Within DFT-PBEsol, InAlO3 [I4/mcm, tetragonal] (remark: without LO-TO splitting) is found to have a highest zone-center phonon of 880 cm⁻¹. ordered Sn0.2Si0.8C [R3m, rhombohedral] was studied in SevenNet-l3i5 (machine-learned potential), where its elastic constant C44 equals 95.73 GPa. When BiSe (P-3m1) is measured, the formation enthalpy is -46.1 kJ/mol (298.15 K). Within PET-OMAD-S (machine-learned potential), nevskite (BiSe) (remark: doubtful: it includes the strain energy of another functional's geometry) is found to have a formation energy of -0.32 eV per atom. Pb2ZrTiO6 [Amm2] was studied in DFT-HSE06 (remark: doubtful: the step to a band edge, which was taken from another method's bands, may not hold here), where its calculated smallest direct gap equals 3.657 eV. Within DFT-PBE, ordered In0.5Al0.5Sb [P3m1, trigonal] is found to have a calculated smallest direct gap of 0.513 eV. Experimentally, unstrained Ni3Fe (Pm-3m) has an ordered moment of 2.97 μB (for Fe, neutron diffraction). Within PW91, Ni3Fe [Pmmn, orthorhombic] (sheared by +1.5% between the [100] and [001] axes) is found to have a density of states within about 0.2 eV of the Fermi level of 0.850 states/eV per atom, a spin polarisation near the Fermi level of -62.69 % and a largest spin moment on one atom of 2.736 μB. B3Al3N5P [P3m1, trigonal] was studied in DFT-PBE (remark: doubtful), where its electron effective mass equals 0.73 electron masses. ordered In0.75Al0.25N [Pm, monoclinic] was studied in PBEsol+D3(BJ), where its electron effective mass equals 0.08 electron masses.